r2SCAN meta-GGA run on sodium indium iron oxide Na2InFeO4 [P2/m] finished: volume = 11.5 Å³ per atom
DFT (PBEsol) run on vanadium indium nitride V2InN [P6_3/mmc] finished: volume = 12.8 Å³ per atom
MACE-MPA-0 (machine-learned potential) run on Ir3Co5 [Pmm2] finished: volume = 12.4 Å³ per atom
PET-OMAD-S+D3(BJ) (machine-learned potential) run on C10H9N3 [P-1], at 1 gigapascals finished: volume = 8.7 Å³ per atom [lab value: C10H9N3 (P-1) at ambient pressure: volume 10.40 Å³/atom (200 K, diffraction)]
r2SCAN meta-GGA run on Ge6SiO8 [F-43m] finished: volume = 16.0 Å³ per atom
DFT (PBEsol) run on Hf2SnGeO8 [Imm2] finished: volume = 11.6 Å³ per atom
DFT (PBEsol) run on intermetallic La2Au2CuPt3 [Cm], biaxially strained by -1.2% in the (001) plane finished: volume = 19.6 Å³ per atom
DFT (PBEsol) run on intermetallic V2PtNi3 [P4/mmm] finished: volume = 12.0 Å³ per atom
HSE06 hybrid DFT run on calcium magnesium vanadium oxide CaMgV4O10 [Amm2] finished: volume = 13.4 Å³ per atom
DFT (PBEsol) run on InGa5B2P8 [R3m], -0.8% uniaxial strain along [0001] finished: volume = 18.4 Å³ per atom
HSE06 hybrid DFT run on In2Al4P5Sb [P3m1], biaxially strained by +1% in the (10-10) plane finished: volume = 23.8 Å³ per atom
SevenNet-l3i5 (machine-learned potential) run on palladium indium tin oxide PdIn2SnO6 [R3] finished: volume = 13.1 Å³ per atom
SevenNet-l3i5 (machine-learned potential) run on CuAgGeS3 [Cm], biaxially strained by -2.25% in the (001) plane finished: volume = 20.3 Å³ per atom
MACE-MPA-0 (machine-learned potential) run on intermetallic AlNi [C2/m], biaxially strained by -1.5% in the (001) plane finished: volume = 12.8 Å³ per atom [lab value: unstrained AlNi (Pm-3m): volume 11.96 Å³/atom (diffraction)]
LAK run on intermetallic HfPd4Al3 [R-3m] finished: volume = 15.9 Å³ per atom
r²SCAN+rVV10 run on ordered GeSe0.25S0.75 [Cm] finished: volume = 24.3 Å³ per atom